ScIn3GaN5 [R3m]; DFT (PBEsol); computed smallest valence-to-conduction band gap at the same k-point: 0.464 eV
rhombohedral bismuth telluride [R-3m, no. 166], at 3 GPa; M06-2X; computed smallest valence-to-conduction band gap at the same k-point: 3.051 eV; vs expt.: Bi2Te3 (R-3m) at ambient pressure: smallest direct gap 0.18 eV
tetragonal MgZn2Se3 [I-4m2, no. 119], -3% biaxial strain in the (001) plane, other dimensions held; DFT (r2SCAN); computed smallest valence-to-conduction band gap at the same k-point: 2.479 eV
GeSiO4 [P2221], on the lattice of SnSiO4; DFT (PBEsol); computed smallest valence-to-conduction band gap at the same k-point: 3.723 eV
monoclinic Pb2SnF8 [C2/m, no. 12]; hybrid DFT (HSE06); computed smallest valence-to-conduction band gap at the same k-point: 5.839 eV
SrSnF6 [Fm-3m]; DFT (PBEsol); computed smallest valence-to-conduction band gap at the same k-point: 5.740 eV
rhombohedral Ga7As6Sb [R3m, no. 160]; hybrid DFT (HSE06); computed smallest valence-to-conduction band gap at the same k-point: 0.477 eV
tetragonal silver tetraiodozincate [P-42m, no. 111]; hybrid DFT (HSE06); computed smallest valence-to-conduction band gap at the same k-point: 3.074 eV
tetragonal Ba2SrWO6 [I4/m, no. 87]; hybrid DFT (HSE06); computed smallest valence-to-conduction band gap at the same k-point: 4.419 eV
tetragonal ordered Mg0.5Cd0.5Te [P-4m2, no. 115], at 1.5 GPa; DFT (PBEsol); computed smallest valence-to-conduction band gap at the same k-point: 1.545 eV
tetragonal ordered Mg0.6Zn0.4O [I4/mmm, no. 139]; HSE12; computed smallest valence-to-conduction band gap at the same k-point: 5.369 eV
thortveitite-type scandium pyrogermanate [C2/m, no. 12], +0.75% biaxial strain in the (100) plane; hybrid DFT (HSE06); computed smallest valence-to-conduction band gap at the same k-point: 6.356 eV; strain energy: 0.924 meV per atom; average in-plane stress (σxx + σyy)/2 (tensile > 0): 1.584 GPa
rhombohedral ordered In0.25Ga0.25Al0.5N [R3m, no. 160], -3.6% biaxial strain in the (0001) plane, other dimensions held; PBE0; computed smallest valence-to-conduction band gap at the same k-point: 2.871 eV
monoclinic In4AlGaP2As4 [Cm, no. 8], -0.75% biaxial strain in the (001) plane; hybrid DFT (HSE06); computed smallest valence-to-conduction band gap at the same k-point: 1.006 eV; strain energy: 1.327 meV per atom; average in-plane stress (σxx + σyy)/2 (tensile > 0): -1.115 GPa
monoclinic Au2CdSiS3Te [Cm, no. 8]; M06; computed smallest valence-to-conduction band gap at the same k-point: 2.033 eV
rhombohedral LaBiAl2O6 [R3, no. 146]; r²SCAN+D3(BJ)-ATM; computed smallest valence-to-conduction band gap at the same k-point: 4.006 eV
cubic ZnTiIrGa [F-43m, no. 216]; LC-ωPBE; computed smallest valence-to-conduction band gap at the same k-point: 5.297 eV
argutite (germania), -1% uniaxial strain along [001]; GW (G0W0 from HSE06); computed smallest valence-to-conduction band gap at the same k-point: 4.898 eV; vs expt.: unstrained GeO2 (rutile, P42/mnm): band gap 4.68 eV
SrMg2TeO6 [R-3], at 2.5 GPa; hybrid DFT (HSE06); computed smallest valence-to-conduction band gap at the same k-point: 5.494 eV
orthorhombic MgGaAsO [Pca2_1, no. 29]; hybrid DFT (HSE06); computed smallest valence-to-conduction band gap at the same k-point: 1.917 eV
monoclinic ordered PbCdS1.5Te0.5 [Cm, no. 8], +1.6% uniaxial strain along [010]; MN15-L; computed smallest valence-to-conduction band gap at the same k-point: 1.489 eV
BaMgAg2V2O8 [P-3], +0.75% uniaxial strain along [1-100]; HSE12s; computed smallest valence-to-conduction band gap at the same k-point: 5.076 eV; strain energy: 0.245 meV per atom; longitudinal stress in uniaxial tension (+) or compression (−): 0.769 GPa
trigonal selenium [P3_121, no. 152], +1.5% shear strain between [11-20] and [0001]; HSE06+D3(BJ); computed smallest valence-to-conduction band gap at the same k-point: 1.200 eV; vs expt.: unstrained Se (P3221): smallest direct gap 1.95 eV (at an unstated temperature)
LiAg2Sc3O6 [C2/m]; hybrid DFT (HSE06); computed smallest valence-to-conduction band gap at the same k-point: 4.003 eV
AlBAs2 [P-4m2]; RS-DDH; computed smallest valence-to-conduction band gap at the same k-point: 1.269 eV
tetragonal ordered In0.75Al0.25P [I-42m, no. 121]; DD-RSH-CAM; computed smallest valence-to-conduction band gap at the same k-point: 1.955 eV; vs expt.: In0.75Al0.25P (alloy, P63mc): band gap 2.05 eV (nanostructure, 300 K, cathodoluminescence)
monoclinic BaSn2Te3 [C2/c, no. 15]; DD-RSH-CAM; computed smallest valence-to-conduction band gap at the same k-point: 1.666 eV
rhombohedral Na2SrGeI6 [R3, no. 146], on the lattice of Na2SrSnI6; DFT (LDA); computed smallest valence-to-conduction band gap at the same k-point: 2.934 eV
monoclinic SiGe5P6 [Cm, no. 8]; rMS-RPBEl (remark: doubtful: the gap is so narrow that the bands may be crossed or inverted); computed smallest valence-to-conduction band gap at the same k-point: 1.089 eV
monoclinic ScInTe3 [P2_1/m, no. 11]; optB88-vdW; computed smallest valence-to-conduction band gap at the same k-point: 0.561 eV
rhombohedral Ag2GeCdCl6 [R3, no. 146]; rev-vdW-DF2; computed smallest valence-to-conduction band gap at the same k-point: 2.630 eV
Sr3PtO4 [I4/mmm], on the lattice of Ba3PtO4; DFT (PBEsol); computed smallest valence-to-conduction band gap at the same k-point: 1.958 eV